Formula, Space group, System, experimental value, Theory, Remark, Result
InNO2, P3_121, -, -, rSCAN, -, V/N 15 Å³/atom
(010) Ag2HgS3SeSi surface, Cm, 7.9 Å film, -, WC, -, ionization potential (IP) 5.9 eV
(10-10) Ni4Si2Zr3 surface, P-62m, 21.8 Å film, -, r²SCAN, -, WF 3.8 eV
Ca2IrMg3, P6_3/mmc, -, -, PET-OMat-S (machine-learned potential), -, bulk modulus 44 GPa
AlGa4In3P8, Pm, "neutral antisite gallium on the indium sublattice (site 1 of 3), 32-atom cell, from the pure elements", -, LDA, doubtful: it includes the strain energy of another functional's geometry, E_f -0.2 eV
AlAs2Ga2N, P3m1, "nitrogen-site carbon (next to 1 Al), 25% C", -, r²SCAN, -, DOS within ~0.4 eV of EF 0.158 states/eV per atom
(010) ordered In0.6Al0.4P surface, Cm, 4.0 Å film, -, HSEsol, -, ionization potential (IP) 6.2 eV
BrFSn, P2_1/m, "2D slab, 3 layers", -, r2SCAN+rVV10, "doubtful: the cells may differ in a second way, such as a distortion that only some of them made, so their differences needn't come from the stated change", ionization potential (IP) 5.8 eV
CoIrSiTi, F-43m, "silicon-site germanium, 1 in 8", -, GGA-PBEsol, "not the ground state; doubtful: the moment doesn't fit the electron count, so bands are partly filled on this k-mesh", DOS within ~0.4 eV of EF 0.499 states/eV per atom; spin polarization ratio near the Fermi energy -15.47 %; total spin magnetic moment of the cell 15.89 μ_B; highest spin moment of any atom 1.463 μ_B
LiC12, P6/mmm, "sheet, 1 layer", -, rev-vdW-DF2, -, formation energy from the elements 0.0 eV/atom
In3Pd12Sb, P4/mmm, "neutral hydrogen interstitial, 32-atom cell, from the pure elements", -, GGA-PBEsol, -, E_f -0.5 eV
NiPd2Sn4, R-3m, -, -, GGA-PBEsol, -, C33 172.3 GPa; C44 52.72 GPa; Poisson's ratio (Voigt–Reuss–Hill average) 0.346; isotropic aggregate VP 4.215 km s⁻¹; transverse sound velocity vt of the polycrystalline aggregate 2.046 km s⁻¹; Debye temperature from elastic constants 252.6 K
TaNi2Al5, I4/mmm, -, -, r2SCAN+rVV10, -, formation energy from the elements -0.5 eV/atom
ordered AlAs0.5Sb0.5, Pm, "neutral vacancy on the aluminum sublattice (site 3 of 6), 24-atom cell", -, r²SCAN, -, computed energy separation between the highest filled and lowest empty states 0.000 eV
Co6Ga5Ge, Cmmm, -, -, r²SCAN, -, DOS within ~0.4 eV of EF 0.450 states/eV per atom; spin polarization ratio near the Fermi energy 21.59 %; highest spin moment of any atom 0.637 μ_B
(110) PtRh2V3 surface, P4/mmm, 7.6 Å film, -, OFR2, -, WF 4.7 eV
ZnGaNO, Pmc21, "(010) surface, 5.6 Å film", -, LDA, -, conduction band minimum below the vacuum level 4.6 eV
YPd3AuB, P6/mmm, -, -, r²SCAN, -, DOS within ~0.4 eV of EF 0.371 states/eV per atom
clinopyroxene GeMgO3, -, "germanium-site boron, 25% B", "undoped GeMgO3 (Pbca): optical gap 5.68 eV (polycrystal, 295 K, diffuse reflectance)", HSE, -, computed largest Eg near the Fermi energy 2.550 eV; computed energy separation between the highest filled and lowest empty states 2.534 eV; total spin magnetic moment of the cell 1 μ_B; highest spin moment of any atom 0.676 μ_B
B2CrTa2, P4/mbm, "boron-site gallium, 1 in 12", -, r²SCAN, -, energy of substitution 2.9 eV
Cd2Sb2Yb, P-3m1, "neutral vacancy on the ytterbium sublattice, 30-atom cell", -, r²SCAN, -, "avg. 1NN radial relaxation around the defect (+ outward, − inward) -0.058 Å; maximum change in position of a host atom 0.094 Å"
(10-10) CuMg3Si2Y3 surface, P-62m, 18.5 Å film, -, optB88-vdW, -, WF 3.2 eV
AgInTe2, P-4m2, "Ga substituting for In, 1 in 8", -, r²SCAN, -, "cell length a 4.518 Å; length of lattice vector c 6.586 Å; doped-site bond distance d_avg, averaged over the 4 nearest neighbours 2.666 Å; relative change in volume per atom -1.257 %"
GeIrY2, -, "thin film exposing the (010) face, about 8 Å thick (on the ordered crystal's own axes), with Rh for the outermost Ir", -, GGA-PBEsol, -, WF 3.6 eV